Computed values

formula  symmetry  system  measured  method  remark  result
CaMgHf2O6  Pmc21  -  -  r²SCAN  -  mass per unit volume 7.17 g/cm^3; energy relative to the most stable decomposition products 68 meV per atom; E_coh 6.85 eV atom⁻¹
trigonal MoGaTe₃  P3, trigonal  -  -  r2SCAN+D4  -  net magnetic moment μ 0.00 μ_B/atom
tetragonal ordered CdTe₀.₅S₀.₅  P4̄m2, tetragonal  -  -  HSE  -  atomic volume 30.1 Å3/atom
hexagonal LaSiO₃F  P6̄2c, hexagonal  -  -  r²SCAN  -  mass per unit volume 4.93 g/cm^3; energy relative to the most stable decomposition products -5 meV per atom; E_coh 6.64 eV atom⁻¹
trigonal Mg₂Sc₆B₈F  P3̄m1, trigonal  -  -  r²SCAN  -  shear modulus 75 GPa; Young's modulus of elasticity 185 GPa
monoclinic Pt₂Ni₄W₃  P2₁/m, monoclinic  -  -  r²SCAN  -  calculated band-gap energy 0.00 eV
monoclinic ordered Ga₀.₅Al₁.₅O₃  Cm, monoclinic  F interstitial defect  -  the study of a defect (r2SCAN, against HSE06's band edges, with one trapped carrier's self-interaction removed)  -  mid-gap defect formation energy in the most favourable chemical-potential limit 2.41 eV; formation energy of interstitial F at mid-gap, referenced to elemental F -0.54 eV
rhombohedral Ir₂Ni₂Fe (011̄5)  R3̄m, rhombohedral  -  -  r²SCAN  -  surface energy γ 2.15 J m-2
hexagonal InIrLa (112̄1)  P6̄2m, hexagonal  -  -  RPBE  -  RPBE adsorption energy of CO -1.80 eV
trigonal Cd₆Te₅S  P3m1, trigonal  -  -  r2SCAN+rVV10  -  mass per unit volume 5.66 g/cm^3; energy relative to the most stable decomposition products 27 meV per atom; E_coh 2.50 eV atom⁻¹
rhombohedral Mg₂BaLi₂SiTe₂  R3̄m, rhombohedral  -  -  r²SCAN  -  bulk elastic modulus 38 GPa
hexagonal Ni₇Sc₃B₂ (112̄3)  P6₃/mmc, hexagonal  nonmagnetic calculation  -  r²SCAN  -  surface energy γ 2.26 J m-2
monoclinic Mg₅Pb₅Ag₈Li₂S₂₀  C2, monoclinic  -  -  r2SCAN+rVV10  -  calculated band-gap energy 0.56 eV
rhombohedral VNbC₂ (101̄4)  R3̄m, rhombohedral  -  -  r²SCAN  -  H₂O adsorption energy ΔE_ads in the molecular state from r2SCAN -0.67 eV
orthorhombic Y₂Ba₃O₆  Cmce, orthorhombic  -  -  r²SCAN  -  atomic volume 18.7 Å3/atom
MgSb2O6  P-31m  (0001) surface  -  r²SCAN  may be polar  surface energy γ 2.01 J m-2
hexagonal Sc₂B₂Bi  P6̄m2, hexagonal  -  -  a learned potential, on slabs that it relaxed and DFT didn't  -  ⟨γ⟩_Wulff (MLIP-relaxed slabs, not DFT-relaxed) 1.29 J m-2; surface area share of the dominant form in the equilibrium morphology (slabs relaxed by ML potential, not DFT) 32 %; Wulff shape flatness (MLIP-relaxed slabs, no DFT relaxation) 1.41; Wulff shape elongation (MLIP-relaxed slabs, no DFT relaxation) 1; ECS sphericity from MLFF-relaxed slabs without DFT relaxation 0.95
monoclinic calcium orthovanadate (Ca₃V₂O₈)  C2/m, monoclinic  -  Ca3V2O8 (R3c): formation enthalpy -3780 kJ/mol, or -3.01 eV/atom (298 K, thermochemical tables)  r2SCAN+U  -  E_f -3.01 eV atom⁻¹
trigonal V₂Tl₂K₂O₇  P3̄m1, trigonal  -  -  HSE  -  calculated minimum direct band gap 3.18 eV; calculated electronic band gap Eg with SOC included 2.94 eV
tetragonal Zn₃Ag₃Sc₄  P4/mmm, tetragonal  -  -  r²SCAN  -  bulk elastic modulus 87 GPa
orthorhombic MnLuB₂ (100)  Pnma, orthorhombic  -  -  r²SCAN  -  surface energy γ 2.33 J m-2
monoclinic WTaB₂ (210)  P2₁/m, monoclinic  -  -  r²SCAN  -  surface energy γ 2.65 J m-2
tetragonal Ni₅Ca₄SrB₅N₅  P4/n, tetragonal  -  -  r2SCAN+rVV10  -  bulk elastic modulus 137 GPa
monoclinic Pb₂TlCl₅  P2₁/c, monoclinic  -  -  the study of doping limits (r2SCAN+rVV10, against HSE06's band edges)  -  p-type Fermi level limit above Ev 0.79 eV; upper limit of the Fermi level under n-type doping, measured down from the CBM 1.29 eV
triclinic VHgO₃  P1̄, triclinic  -  -  HSE  -  calculated minimum direct band gap 3.09 eV
Pt3Ag2Au4  Cm  (001) surface  -  r2SCAN+rVV10  -  surface energy γ 1.40 J m-2
orthorhombic CdSeS  Pmn2₁, orthorhombic  -  -  r²SCAN  -  E_f -0.43 eV atom⁻¹
cubic SnInIr  F4̄3m, cubic  -  -  r²SCAN  -  bulk elastic modulus 127 GPa
cubic BaSi₂S₅  Fd3̄m, cubic  -  -  r²SCAN  -  net magnetic moment μ 0.00 μ_B/atom
tetragonal Rb₂BaPt₂C₈N₈  P4/mmm, tetragonal  H interstitial defect  -  r2SCAN, against HSE06's band edges  -  donor ionization energy 1.25 eV; ionization energy of the deepest defect level, measured from the nearer band edge 1.25 eV
TmIG (Fe₅Tm₃O₁₂)  -  -  saturation magnetisation 0.1397 T (garnet, 298 K)  r2SCAN+U+rVV10  4f moments left out  largest local moment 3.96 Bohr magnetons; saturation magnetisation μ_0M_s 0.25 T; lowest energy among non-FM spin configurations, referenced to FM -194 meV per magnetic atom
rhombohedral ScCsTe₂  R3̄m, rhombohedral  -  -  HSE  -  calculated minimum direct band gap 2.20 eV; calculated electronic band gap Eg with SOC included 1.29 eV